Computed values

ordered Mg0.2Zn0.8S0.6Se0.4 (space group R3m, rhombohedral); hybrid DFT (HSE06); calculated bandgap 2.62 eV
aluminum nitride, under biaxial strain of -0.8% in the (11-20) plane; DFT (LDA); total energy per atom referenced to zero strain 1.684 meV per atom; mean in-plane stress σ∥ (positive = tensile) -3.323 GPa
BaBiSe3 (space group Imma); MS-PBEl; V/N 32.6 Å3/atom; vs experiment: BaBiSe3 (P212121): volume 30.14 Å³/atom (diffraction)
LaN2W (space group P4/mmm, tetragonal); DFT (r2SCAN); heat of formation -1.18 eV per atom
Cd2MgNd (space group Fm-3m, cubic); MACE-MPA-0 (machine-learned potential); heat of formation -0.34 eV per atom
PbTi3 (space group P6_3/mmc, hexagonal); hybrid DFT (HSE06); heat of formation -0.08 eV per atom
HfS5SeZr2 (space group P3m1, trigonal); r2SCAN+D3(BJ); V/N 23.1 Å3/atom
Y3Sc2InN6 (space group C2/m); hybrid DFT (HSE06); heat of formation -1.51 eV per atom
ordered Ba0.75Sr0.25 (space group I4/mmm, tetragonal); MACE-MPA-0 (machine-learned potential); heat of formation 0.01 eV per atom
phenacite-type germanium nitride, under biaxial strain of -3% in the (10-10) plane; DFT-PBEsol (remark: without LO-TO splitting); maximum zone-center phonon frequency (no LO-TO splitting) 935 1/cm; vs experiment: unstrained Ge3N4 (Fd-3m): highest zone-centre phonon 854 cm⁻¹ (polycrystal, Raman)
Nb4Pt (space group Fmmm, orthorhombic); DFT (r2SCAN); electronic density of states near the Fermi level (within about 0.4 eV) 0.988 states/eV per atom
ordered In0.5Ga0.5Sb0.5As0.5 (space group P4/nmm, tetragonal); GAM; heat of formation 0.19 eV per atom